DFT results

formula  symmetry  system  method  remark  result  experimental value
RhCoP  F-43m  -  SCAN+rVV10  -  formation enthalpy -0.6 eV per atom  -
Mg3PbSe4 (magnesium lead selenide)  I-42m  -  DFT-r2SCAN  -  D_calc 4.231 g/cc; average nearest-neighbor distance 2.626 Å; lattice constant a 6.208 Å; unit-cell parameter c 12.14 Å; mean Pb-site bond distance (CN = 4) 2.940 Å  -
1T-palladium diselenide  -  -  PBEsol+DMFT  -  maximum long-time d-shell magnetic moment in the paramagnetic phase 0.020 Bohr magnetons; largest instantaneous d-shell magnetic moment 0.951 Bohr magnetons; quasiparticle mass renormalisation 1.036  -
K2La2SSe3  P3m1  -  DFT-r2SCAN  -  frequency of the lowest Γ-point optical mode (negative values denote imaginary frequencies) 32.03 cm^-1; direction-averaged optical dielectric constant 4.687; long-wavelength refractive index n_∞ averaged over polarisation directions 2.165; extraordinary minus ordinary refractive index -0.278  -
intermetallic HfAu  P4/mmm  -  DFT-r2SCAN  -  density of states N(E) averaged over approximately E_F ± 0.2 eV 0.948 states/eV per atom; average v_F 5.608 10⁵ m/s; Drude ħω_p (rms average over x, y and z) 6.933 eV; ab-plane unscreened plasma frequency 7.292 eV; Drude ħω_p (c-axis component) 6.153 eV; directionally averaged resistivity–mean free path product 6.688 10⁻¹⁶ Ω m²  -
In3GaAlSb5 (indium gallium aluminum antimonide)  Cm  4 GPa  DFT-PBEsol  -  calculated smallest direct gap 0.437 eV  -
intermetallic CaLa2Ir  R3m  4 GPa  DFT-PBEsol  without LO-TO splitting  maximum zone-center phonon frequency (no LO-TO splitting) 157 cm^-1  -
TlBiS2  R-3m  at 1 GPa  DFT-r2SCAN  without LO-TO splitting  maximum zone-center phonon frequency (no LO-TO splitting) 247 cm^-1  -
Ba2IrO4 (barium iridium oxide)  I4/mmm  ε_biax = +1% in the (110) plane  SG4  -  density of states N(E) averaged over approximately E_F ± 0.2 eV 0.529 states/eV per atom; ΔE vs. the undeformed cell 1.692 meV atom⁻¹; mean in-plane stress (negative in compression) 1.966 GPa  -
TiTaNbC3 (titanium tantalum niobium carbide)  P4mm  -  DFT-PBEsol  -  K_0 311 GPa  -
Fr2KSbH2F4  I4/mmm  -  PET-MAD-S 1.6 (machine-learned potential)  -  K_0 27 GPa  -
Pb4CGe3  P-4m2  +3% biaxial strain in the (001) plane, other dimensions held  rev-vdW-DF2  -  density of states N(E) averaged over approximately E_F ± 0.2 eV 0.296 states/eV per atom; ΔE vs. the undeformed cell 14.05 meV atom⁻¹; mean in-plane stress (negative in compression) 2.295 GPa  -
Ba4Ge2SeS7  P1  -  DFT-r2SCAN  -  formation enthalpy -1.7 eV per atom  -
Sc3C2 (scandium carbide)  R-3c  -  PET-OMAD-S (machine-learned potential)  -  G_VRH 73.53 GPa; E_VRH 186.2 GPa; C11 221.9 GPa; C12 88.94 GPa; C13 86.12 GPa; C33 229.6 GPa  -
RbAgSb2S4  C2  cell parameters taken from RbKSb2S4  DFT-HSE06  doubtful: a control may not isolate what it is meant to, or may not be quite as described; without LO-TO splitting  maximum zone-center phonon frequency (no LO-TO splitting) 346 cm^-1  -
Hg2SnSiAs4  I-4  -  SCAN  -  calculated VBM–CBM gap 0.0 eV  -
intermetallic MgScIrPt  F-43m  -  PET-MAD-S 1.6 (machine-learned potential)  without LO-TO splitting  maximum zone-center phonon frequency (no LO-TO splitting) 307 cm^-1  -
PbSnS2  R-3m  +1% biaxial strain in the (0001) plane  DFT-r2SCAN  -  frequency of the lowest Γ-point optical mode (negative values denote imaginary frequencies) -66.16 cm^-1  -
intermetallic Mg3Ca  Pm-3m  cell parameters taken from Mg3Y  DFT-PBEsol  -  frequency of the lowest Γ-point optical mode (negative values denote imaginary frequencies) 157.8 cm^-1; electron-phonon coupling strength λ 0.275; electron mean free path (EMFP) at 300 K 13.89 nm  -
Heusler MnFe2Si  -  shear strain of +3.6% between the [110] and [001] directions  DFT-r2SCAN  -  magnetization M 0.8 Bohr magnetons per atom  unstrained MnFe2Si (Fm-3m): saturation moment per atom = 0.525 μB (magnetization)
AlPSSe3  P1  -  PET-OMAD-S (machine-learned potential)  -  formation enthalpy -0.4 eV per atom  -
GeSiO4  Pmmm  -  DFT-PBEsol  without LO-TO splitting  maximum zone-center phonon frequency (no LO-TO splitting) 893 cm^-1  -
GaScIn2N4 (gallium scandium indium nitride)  Cm  -  DFT-HSE06  without LO-TO splitting  maximum zone-center phonon frequency (no LO-TO splitting) 635 cm^-1  -
intermetallic HfCoZn  Cmcm  -  DFT-PBEsol  -  density of states N(E) averaged over approximately E_F ± 0.2 eV 0.534 states/eV per atom; G_VRH 76.65 GPa; E_VRH 199.0 GPa; Poisson's ratio (Voigt–Reuss–Hill average) 0.298; polycrystalline longitudinal elastic wave velocity v_l 4.813 km/s; transverse wave speed c_T in a polycrystalline solid 2.582 km/s  -
Pb3MgSe4 (lead magnesium selenide)  R-3m  -  DFT-PBEsol  -  C33 84.82 GPa; C44 41.75 GPa; Poisson's ratio (Voigt–Reuss–Hill average) 0.284; polycrystalline longitudinal elastic wave velocity v_l 3.527 km/s; transverse wave speed c_T in a polycrystalline solid 1.938 km/s; θ_D from elastic constants 216.1 K  -
Pd2Si (dipalladium silicide)  Fm-3m  -  optB86b-vdW  -  formation enthalpy -0.6 eV per atom  Pd2Si (P-62m): formation enthalpy = -240.2 kJ/mol
BaO2 (barium dioxide)  Immm  -  DD-RSH-CAM  -  calculated VBM–CBM gap 5.9 eV  -
SrPb2Te3 (strontium lead telluride)  P-3m1  -  PET-OMAD-S (machine-learned potential)  -  G_VRH 20.86 GPa; E_VRH 52.88 GPa; C11 64.39 GPa; C12 18.28 GPa; C13 30.80 GPa; C33 52.80 GPa  -
intermetallic Sr2Pt2In  Immm  -  DFT-r2SCAN  -  formation enthalpy -0.9 eV per atom  -
SrCaNBr  R3m  -  PET-MAD-S 1.6 (machine-learned potential)  -  frequency of the lowest Γ-point optical mode (negative values denote imaginary frequencies) 92.30 cm^-1; lattice thermal conductivity at 300 K, averaged over x, y and z 3.667 W/(m·K); basal-plane (⊥ c) lattice thermal conductivity at T = 300 K 4.189 W/(m·K); c-axis phonon thermal conductivity κ_ph at T = 300 K 2.624 W/(m·K); average κ_L at 300 K (isotopically pure) 3.700 W/(m·K)  -
intermetallic TaZr2  Cmmm  cell parameters taken from TaNb2  WC  -  density of states N(E) averaged over approximately E_F ± 0.2 eV 1.499 states/eV per atom  -
Zn4InGaO7 (zinc indium gallium oxide)  P6_3/mmc  ε_biax = -2.4% in the (11-20) plane  DFT-PBEsol  -  frequency of the lowest Γ-point optical mode (negative values denote imaginary frequencies) 23.17 cm^-1  -